Simulation summary

formula & symmetry & case & functional & remark & result & measured \\
\hline
Cd2SSe & P3m1 & (11-20) surface, 8.6 Å film & HSE06+D3(BJ) & - & ionization potential 6.59 eV & - \\
tantalum diselenide (TaSe$_2$) & No. 12 & nanosheet, 2 layers & DFT (PBE) & - & density of states within about 0.2 eV of the Fermi level 0.466 states/eV per atom & - \\
Ti$_2$CoNiSi$_8$ & No. 65 & $\mathrm{Ni_{Si}}^{×}$ (next to 2 Co, 4 Si and 2 Ti), 24-atom cell, from the pure elements & DFT (r2SCAN) & - & defect formation energy 0.96 eV & - \\
cupric oxide (CuO) & No. 131 & (101)-oriented surface, 5.0 Å film & vdW-DF-cx & - & density of states within about 0.2 eV of the Fermi level 0.651 states/eV per atom & - \\
BaTaNb2O6 & Amm2 & neutral Nb interstitial, 30-atom cell, from the pure elements & MACE-MPA-0 (machine-learned potential) & - & defect formation energy 1.38 eV & - \\
TaIrSi & No. 62 & $\mathrm{Ga_{Si}}$, 25% Ga & DFT (r2SCAN) & - & density of states within about 0.4 eV of the Fermi level 0.370 states/eV per atom & - \\
HfTa$_2$NbC$_4$ & No. 2 & - & DFT (PBEsol) & - & computed band gap 0.00 eV & - \\
HfSTe & C2/m & sheet, 1 layer & PBE+D3(BJ) & doubtful & density of states within about 0.2 eV of the Fermi level 0.153 states/eV per atom & - \\
SrBi$_2$O$_6$ & No. 162 & - & BLYP+D4 & - & volume 16.2 Å³ per atom & volume = 15.77 Å³/atom (diffraction) \\
Na2BrCl & P4/mmm & - & TPSS & - & computed band gap 4.85 eV & - \\
ordered Hf$_{0.5}$Ti$_{0.5}$O$_2$(010) & No. 18 & 10.1 Å film & vdW-DF-cx & - & electron affinity 3.75 eV & - \\
In$_2$GaSb$_2$As(010) & No. 8 & 6.7 Å film & HSE06+D3(BJ) & - & electron affinity 4.19 eV & - \\
BeZnSi$_2$C$_2$S$_2$ & - & nanosheet & DFT (PBE) & doubtful: the result may have an error that comes from the set-up or the analysis & lattice constant a 3.347 Å & - \\
Si$_5$C$_3$Ge$_2$(100) & No. 5 & 11.4 Å film & DFT (r2SCAN) & doubtful: it includes the strain energy of another functional's geometry & surface energy 1.84 J/m² & - \\
delafossite CuInO2 & R-3m & (11-20) surface, 5.0 Å film & DFT (PBEsol) & - & electron affinity 4.27 eV & - \\
ordered Hf$_{0.25}$Zr$_{0.25}$Ti$_{0.5}$O$_2$ & No. 35 & $\mathrm{P_{O}}$ (site 2 of 4), 12.5% P & WC & - & net spin moment of the cell 1 μB; largest spin moment on one atom 0.345 μB & - \\
PdTeSe & P3m1 & (11-20) surface, 9.8 Å film & DFT (r2SCAN) & - & surface energy 0.60 J/m² & - \\
Ta$_2$NbN$_3$ & No. 190 & $\mathrm{Sb_{Ta}}$ (6-fold site), 1 in 12 & PET-OMat-S (machine-learned potential) & - & substitution energy 6.05 eV & - \\
TaWS$_4$ & No. 6 & nanosheet, 2 layers & rev-vdW-DF2 & - & cleavage energy 0.45 J/m² & - \\
CrSiTe3 & R-3 & sheet, 1 layer & DFT (PBE) & - & ionization potential 4.85 eV & - \\
ReMo$_{3}$S$_{8}$ & Pmm2 & $\mathrm{As_{S}}$ (site 3 of 4), As doping level: 12.5% & r²SCAN+D3(BJ) & - & density of states within about 0.4 eV of the Fermi level 0.013 states/eV per atom & - \\
NbTi3O8 & Cmmm & neutral H interstitial, 24-atom cell, from the pure elements & rSCAN & doubtful: it includes the strain energy of another functional's geometry & defect formation energy 0.67 eV & - \\
Ga$_3$As$_2$Sb & No. 44 & - & DFT (PBE) & - & energy of formation -0.27 eV per atom & - \\
MgZnO2 & R3m & (11-20) surface, 9.7 Å film & DFT (PBE) & - & ionization potential 5.53 eV & - \\